Calculated properties

EAM (force field) gives Pd₂PtNi₃ (space group R-3m, no. 166) a V/N of 13 Å³ per atom. r²SCAN predicts that terbium(III) oxide (Tb₂O₃) (space group P-3m1, no. 164) ((0001) biaxial strain, ε∥ = +2%, ε⊥ = 0) has a maximum local spin moment of 5.837 μ_B, an energy difference ΔE with respect to the unstrained lattice of 12.01 meV per atom and a half-trace of the in-plane stress tensor (compression negative) of 7.065 GPa. r²SCAN gives Sc3VRu4 (space group R-3m) (-1.5% biaxial strain in the (0001) plane) a density of states within about 0.2 eV of the Fermi energy of 0.511 states/eV per atom, an energy difference ΔE with respect to the unstrained lattice of 6.084 meV per atom and a half-trace of the in-plane stress tensor (compression negative) of -4.165 GPa. r²SCAN+SOC gives Ni₄Au₂CuAgPb₈ (space group C2/m, no. 12) (3 GPa) a density of states within about 0.4 eV of the Fermi energy of 0.519 states/eV per atom. HSE06 predicts that AlCu₆ (space group C2/m, no. 12) has a theoretical bandgap energy of 0.0 eV. GGA-PBEsol predicts that AuAl₃In₂Se₈ (space group P-4, no. 81) (in the AgAl₃In₂Se₈ lattice) has an electron band mass of 0.14 m₀. LDA gives Sr₂Co₃Ag₄ (space group Fmmm, no. 69) (remark: not the ground state) a density of states within about 0.2 eV of the Fermi energy of 0.798 states/eV per atom, a spin polarization near the Fermi level of -61.30 % and a maximum local spin moment of 1.385 μ_B. SevenNet-l3i5 (machine-learned potential) gives CuV₃O₈ (space group C2/m, no. 12) (biaxially strained by -0.5% in the (010) plane) an energy difference ΔE with respect to the unstrained lattice of 0.131 meV per atom and a half-trace of the in-plane stress tensor (compression negative) of -0.324 GPa. GGA-PBEsol gives MnAg₄Sn (space group R3m, no. 160) a net magnetization of 0.0 μ_B/atom. r²SCAN predicts that 6H-zinc sulfide (space group P6₃mc, no. 186) (-3% uniaxial strain parallel to [11-20]) has a V/N of 19 Å³ per atom. Experimentally, unstrained ZnS (4-layer polytype, P63mc) has a volume of 19.81 Å³/atom (diffraction). r²SCAN predicts that MnCo3 (space group P63/mmc) (+2% biaxial strain in the (0001) plane) has a density of states within about 0.2 eV of the Fermi energy of 0.964 states/eV per atom, a spin polarization near the Fermi level of -70.27 % and a maximum local spin moment of 3.547 μ_B. Experimentally, unstrained Co0.75Mn0.25 (alloy, Fm-3m) has an ordered moment of 0.6 μB (for Co, average moment). HSE06+D3 gives C6H6In2F2O4 (space group P-1) (at 2 GPa) a V/N of 10 Å³ per atom. r²SCAN predicts that Ru2NiCu5 (space group C2/m) (at 10 GPa) has a density of states within about 0.2 eV of the Fermi energy of 0.764 states/eV per atom. HSE06 gives Mg₂CuGaSe₄ (space group I-4, no. 82) a V/N of 24 Å³ per atom. HSE06 gives InGaS₂Se (space group Cm, no. 8) an enthalpy of formation of -0.7 eV per atom. GGA-PBEsol predicts that CrPtPd₆ (space group P4/mmm, no. 123) has a lattice constant a of 5.455 angstrom, a unit-cell edge length c of 3.867 angstrom, a ρ of 12.78 g/cm^3 and a mean nearest-neighbour distance of 2.704 angstrom. GGA-PBEsol gives Cd2Zr3O8 (space group C2/m) an enthalpy of formation of -2.7 eV per atom. PBEsol+D3(BJ) gives C₄H₆As₁₀ (space group P2₁/c, no. 14) a theoretical bandgap energy of 0.3 eV. HLE16 gives SrRuFeO₆ (space group P312, no. 149) a net magnetization of 0.7 μ_B/atom. GGA-PBEsol gives NpAsTe (space group P4/nmm) a lattice constant a of 4.055 angstrom, a unit-cell edge length c of 8.694 angstrom, a ρ of 10.21 g/cm^3, a mean nearest-neighbour distance of 2.965 angstrom, a min. As–1NN distance of 2.867 angstrom and a longest As–neighbour distance in the first coordination sphere of 2.977 angstrom. When it is measured, a = 4.23, c = 8.982 Å (ZrSiS type). HISS gives La₄ZnAg₅ (space group Amm2, no. 38) a V/N of 27 Å³ per atom. HSE06 predicts that K₂AlH₅ (space group P4/mmm, no. 123) has an elastic modulus C33 of 62.79 GPa, an elastic modulus C44 of 15.37 GPa, a Poisson's ratio (Hill) of 0.209, a polycrystalline longitudinal sound velocity of 5.293 km/s, a shear sound speed (polycrystalline) of 3.210 km/s and a Debye temperature ΘD from the average sound velocity of 423.4 K. r²SCAN+D3(BJ) predicts that fluorine (F) (space group I4/m, no. 87) (8 GPa) has a hole conductivity effective mass (directional harmonic mean) of 3.557 m₀. SG4 predicts that CdInAsTe (space group R3m, no. 160) has a theoretical bandgap energy of 0.0 eV. PBEsol+DMFT predicts that Y₅Nb₂O₁₂ (space group C2/m, no. 12) (biaxially strained by -2% in the (001) plane) has a largest long-lived d-shell local moment in the paramagnetic state of 0.073 μ_B, a largest equal-time local magnetic moment of any d shell of 1.414 μ_B and a ratio of the quasiparticle effective mass to the band mass of 1.143. LDA gives FeCo2Ga (space group Fm-3m) (at 1.5 GPa) a V/N of 11 Å³ per atom. As measured, FeCo2Ga (Fm-3m) at ambient pressure has a volume of 11.80 Å³/atom (diffraction). SCAN predicts that Ni3Cd (space group I4/mmm) (on the lattice of Ni3Ga) has a theoretical bandgap energy of 0.0 eV. GGA-PBEsol gives TeSe3O (space group P1) (+3% biaxial strain in the (001) plane, other dimensions held) a mean nearest-neighbour distance of 2.226 angstrom, a min. Se–1NN distance of 2.323 angstrom and a longest Se–neighbour distance in the first coordination sphere of 2.840 angstrom. M11-L gives hcp Cu (space group P63/mmc) (+4.5% biaxial strain in the (0001) plane, other dimensions held) a density of states within about 0.2 eV of the Fermi energy of 0.281 states/eV per atom and a Fermi velocity averaged over the Fermi surface of 11.87 10⁵ m/s. GGA-PBEsol gives Sr₂Fe₂BiSbN (space group Cm, no. 8) a density of states within about 0.2 eV of the Fermi energy of 0.652 states/eV per atom and a maximum local spin moment of 1.662 μ_B. GGA-PBEsol predicts that BaLuTe2Br (space group P4/mmm) has an elastic modulus C13 of 13.13 GPa, an elastic modulus C33 of 98.51 GPa, an elastic modulus C44 of 12.02 GPa, a Poisson's ratio (Hill) of 0.285, a polycrystalline longitudinal sound velocity of 3.358 km/s and a shear sound speed (polycrystalline) of 1.842 km/s. HISS predicts that Fe₅Zn (space group Cmmm, no. 65) (remark: doubtful: it relaxed to a cell whose proportions differ from the given one's by over 8%) has a V/N of 13 Å³ per atom.